Simulation summary

Rh in Fm-3m, #225 was studied in r2SCAN, where its theoretical energy band gap equals 0.00 eV. When it is measured, the band gap is 0 eV (a metal, no gap).